Calculated properties

Compound; Space group; Functional; Result; measured
Cu5Mn4F18; C2; r2SCAN; magnetic moment 0.56 μB/atom; -
MgVO3; R-3; r2SCAN; volume 10.0 Å³/atom; MgVO3 (Cmmm): volume 13.88 Å³/atom (diffraction)
cristobalite-type BPO₄; I4̄; PBE; magnetic moment 0.00 μB/atom; -
MgGaSbTe; R3m; HSE06; calculated band gap 1.09 eV; -
ScMgSi; Pnma; r2SCAN; "shear modulus 56 GPa; Young's modulus 137 GPa"; -
LiNiN; P6̄m2; PBEsol; formation energy -0.06 eV/atom; -
CdAl₂SeS₃; P2₁; r2SCAN; "density 3.44 g/cm³; energy above competing phases 3 meV/atom; cohesive energy 3.92 eV/atom"; -
Sr₂NbMoO₆; P2₁/c; r2SCAN; magnetic moment 0.00 μB/atom; -